CH8BeF4LiNO (P21/c): theory against experiment

Volume: calculated: r2SCAN+rVV10 8.24 Å³/atom | measured: 8.79 Å³/atom (293 K, diffraction)